Computed values

scheelite-type calcium molybdate
functional: HSE06
theoretical band gap: 4.88 eV
experimental value: band gap = 4.76 eV (single crystal, optical absorption edge)